At the DFT (PBEsol) level, hexagonal diamond Si (P63/mmc) shows a theoretical smallest valence-to-conduction band gap at the same k-point of 0.971 eV. Measurements on Si (phase not stated) find a smallest direct gap of 3.4 eV (4.2 K, at Γ point). At the DFT (PBE) level, CuGe3Te4 (Cmmm, #65) (uniaxial strain ∥ [001]: +0.8%) shows a maximum distance from Ge to its first-shell neighbors of 3.013 Å and an average strain perpendicular to the loading direction of -0.230 %. At the DFT (PBEsol) level, SRO (SrRuO3) (P4/mbm, #127) (remark: doubtful) shows a spin polarization near the Fermi level of -29.55 %. According to DFT (PBEsol), Co4InBi (P-6m2) (at 12 GPa) has a density of electronic states g(E) within roughly 0.2 eV on either side of the Fermi level of 1.461 states/eV per atom, a spin polarization near the Fermi level of -52.85 % and a maximum spin magnetic moment on a single atom of 0.901 Bohr magnetons. At the DFT (PBE) level, Nb5C2N3 (R-3m, #166) shows a density of electronic states g(E) within roughly 0.2 eV on either side of the Fermi level of 0.428 states/eV per atom. At the DFT (PBE) level, L12-ordered PtFe3 shows a net magnetization of 2.00 μB/atom. Experiment gives Fe0.75Pt0.25 (alloy, Fm-3m) a saturation moment per atom of 2.02 μB (experiment). At the r2SCAN meta-GGA level, a sheet of PtSe2 (-2% biaxial strain in its plane) shows a CBM depth below vacuum of 4.37 eV. According to HSEsol, TaPb2ScO6 (Pmm2, #25) (uniaxial strain ∥ [001]: -1%) has a theoretical smallest valence-to-conduction band gap at the same k-point of 3.740 eV. According to DFT (PBE), B1 zirconium nitride has a density of electronic states g(E) within roughly 0.2 eV on either side of the Fermi level of 0.335 states/eV per atom and a ⟨vF⟩ of 10.20 10⁵ m/s. At the SevenNet-l3i5 (machine-learned potential) level, K5AgS3 (P-62m) shows a lowest zone-centre optic mode frequency (negative when imaginary) of 20.69 cm⁻¹. At the SevenNet-0 (machine-learned potential) level, chromium antimonide (CrSb) (F-43m, #216) (pressurized to 10 GPa) shows a mean atomic volume of 24.9 Å³/atom. As measured, CrSb (P63/mmc) at ambient pressure has a volume of 19.88 Å³/atom (diffraction). According to DFT (PBE), Li3PS2Se2 (Fmm2) (-1.5% uniaxial strain along [001]) has a theoretical band-gap energy of 1.73 eV.